Calculated properties

## tetragonal RbOH·2H<sub>2</sub>O (space group I4mm)
r2SCAN results
formation enthalpy: -1.21 eV per atom
measured: RbOH(H2O)2 (phase not stated): formation enthalpy -251.73 kcal/mol, or -1.2129 eV/atom (single crystal, 298 K)

## LiAsSe2 (space group Cc)
r2SCAN results
high-frequency dielectric constant ε<sub>∞</sub> (r2SCAN): 9.45

## tetragonal lead bismuth oxyiodide (PbBiO<sub>2</sub>I) (space group P4/mmm)
r2SCAN+rVV10 results
calculated bandgap energy: 1.37 eV
measured: PbBiO2I (alloy, I4/mmm): band gap 2.2 eV (absorption edge in diffuse reflectance at ambient pressure)

## alpha-FeSO4 (space group Cmcm), double counting: following, kelvin: 600
PBEsol+DMFT at 600 K results
proportion of states on the magnetic ions at the poorer edge of the DMFT band gap, defined as 0 if the gap is absent or set by a broad band: 92 %

## monoclinic Cr1 Mn1 S2 (space group C2/m)
r2SCAN results
magnetic moment: 0.00 Bohr magnetons per atom

## antiperovskite Fe<sub>3</sub>GaN
PBE results
magnetic moment: 1.05 Bohr magnetons per atom

## monoclinic Mn1 Ni1 (space group C2/m)
r2SCAN+rVV10 results
formation enthalpy: -0.01 eV per atom

## tetragonal Ca1 Si1 Zr1 (space group P4/nmm)
r2SCAN results
ρ: 3.60 g/cm^3
energy relative to competing phases: 179 meV per atom
cohesive energy: 4.67 eV per atom
D(E<sub>F</sub>): 0.94 per eV per atom

## tetragonal Mg1 Rh1 Ru1 Sb1 (space group P4/nmm)
r2SCAN results
calculated bandgap energy: 0.00 eV

## monoclinic Rb2 S1 Si1 Te2 (space group C2/m)
r2SCAN results
volume: 37.4 Å³ per atom

## orthorhombic Br1 Lu1 S1 (space group Pmmn)
an optimally tuned hybrid (PBE-based) results
short-range HFX fraction α<sub>SR</sub> (tuned): 29.9 %
quadratic spread of the Wannier function used to tune the functional: 2.18 Å²

## orthorhombic Eu1 Rh2 Sb1 (space group Cmcm)
r2SCAN results
remark: the magnetic order is undecided
site magnetic moment (max.): 6.66 μB
spontaneous magnetization: 0.00 T
magnitude of the spin polarisation P at the Fermi energy: 0.0 %
energy by which FM order is favored over the best competing order: -3 meV per magnetic atom

## monoclinic Mn1 O4 Sn1 (space group P2/c)
r2SCAN+U results
calculated E<sub>g</sub> (direct): 1.79 eV

## NaAgMoO4 (space group C2/c)
r2SCAN results
formation enthalpy: -1.75 eV per atom

## orthorhombic perovskite barium hafnium sulfide
PBE results
calculated bandgap energy: 1.28 eV

## ZrVI6 (space group R3)
r2SCAN+rVV10 results
ρ: 5.13 g/cm^3
energy relative to competing phases: -9 meV per atom
cohesive energy: 3.44 eV per atom